According to DFT-PBEsol, orthorhombic TaNbW2O8 (Cmm2, no. 35) has a N(E) within ~0.4 eV of EF of 0.378 states/eV per atom and an enthalpy of mixing ΔH_mix from the P-421m end members NbWO4 and TaWO4 of -1.783 meV per atom.
At the DFT-PBE level, the (0001) surface plane of corundum-type divanadium trioxide (9.6 Å thick film) shows a surface energy γ of 1.4 J/m2.
At the DFT (LDA) level, the (001) surface plane of cubic zirconium dodecaboride (Fm-3m, no. 225) (3.7 Å thick film) shows an electron work function of 6.2 eV.
At the BLYP level, the (100) surface of BaCdPF (P4/nmm) (6.4 Å film) (remark: doubtful: it includes the strain energy of another functional's geometry) shows a surface energy γ of 0.6 J/m2.
According to PBE+D3(BJ), a sheet of In3GaSe4 (Cm) (2 layers) has a nearest-neighbor distance averaged over all atoms of 2.587 Å, a distance between the outermost atomic planes of 13.61 Å and an avg. interlayer spacing of 8.253 Å.
At the optB88-vdW level, a 2D sheet of monoclinic ordered WSe1.5S0.5 (Cm, no. 8) (2-layer stack) (remark: doubtful) shows a VBM depth below vacuum of 4.8 eV.
According to PET-OMAD-S (machine-learned potential), the (10-10) surface plane of rhombohedral ordered CsCl0.5Br0.5 (R-3m, no. 166) (8.9 Å thick film) has a surface energy γ of 0.2 J/m2.
At the DFT-PBE level, SiSn (P3m1) shows a calculated minimum direct band gap of 0.599 eV.
At the DFT-r2SCAN level, the (100) surface plane of tetragonal CuBiOTe (P4/nmm, no. 129) (10.0 Å thick film) shows a surface energy γ of 0.4 J/m2.
At the DFT-PBEsol level, neutral titanium on the molybdenum site in hexagonal TiMoN2 (P63/mmc, no. 194) (32-atom supercell, elemental reference states) shows a formation enthalpy of -1.8 eV.
At the PBE+D3(BJ) level, a 2D sheet of monoclinic diarsenic triselenide (C2/m, no. 12) (3-layer stack) shows an energy of cleavage of 0.5 J/m2.
At the revPBE+D3(BJ) level, BaZn2As2 (Pnma) (remark: doubtful: the gap is so narrow that the bands may be crossed or inverted) shows a calculated minimum direct band gap of 0.060 eV.
At the PBE+D3 level, a 2D sheet of tetradymite-type Bi2SeTe2 (3-layer stack) shows an energy of cleavage of 0.3 J/m2.
According to DFT-PBEsol, tetragonal NbZrO4 (P-4m2, no. 115) has a mean atomic volume of 11 A^3/atom.
According to HSE06@PBE, the (001) surface plane of tetragonal ordered K0.8Na0.2Cl (I4/m, no. 87) (9.2 Å thick film) has a VBM depth below vacuum of 7.3 eV.
According to MACE-MPA-0 (machine-learned potential), trigonal PdCo2 (P-3m1, no. 164) has a formation enthalpy of 0.1 eV per atom.
According to HSE06@PBE, the (110) surface plane of hafnon (hafnium(IV) silicate) (9.4 Å thick film) has a calculated minimum direct band gap of 6.202 eV.
According to DFT-r2SCAN, sulfur incorporated on the iodine sublattice in rhombohedral cesium triiodogermanate (doped with 4.76% sulfur) has a calculated width of the largest electronic gap close to EF of 0.988 eV and a calculated E_gap (HOMO-LUMO) of 0.000 eV. Experiment gives undoped CsGeI3 (R3m) a band gap of 1.6 eV.
According to PBE+D3(BJ), selenium incorporated on the phosphorus sublattice in hexagonal Al2B2N2AsP (P-6m2, no. 187) (1 of 4 replaced) has a ΔE_sub of 1.4 eV.
At the DFT-r2SCAN level, orthorhombic KNaBi8O12I2 (Immm, no. 71) (remark: doubtful) shows a hole effective mass (harmonic mean over directions) of 1.343 m_0.
At the DFT-PBEsol level, cubic MoAl12 (Im-3, no. 204) shows a mean atomic volume of 16 A^3/atom.
At the DFT-r2SCAN level, trigonal SrPbHf2Si6O18 (P312, no. 149) shows a formation enthalpy of -3.2 eV per atom.
At the DFT-PBEsol level, hexagonal CrMoN2 (P63/mmc, no. 194) shows a lattice parameter a of 2.741 Å and a length of lattice vector c of 10.85 Å.
According to HSE06@PBE, the (11-20) surface plane of rhombohedral sodium bismuth disulfide (R-3m, no. 166) (8.0 Å thick film) has a calculated electronic band gap of 2.5 eV. In experiments on NaBiS2 (alloy, Fm-3m), the band gap is 1.4 eV (nanostructure, optical absorption).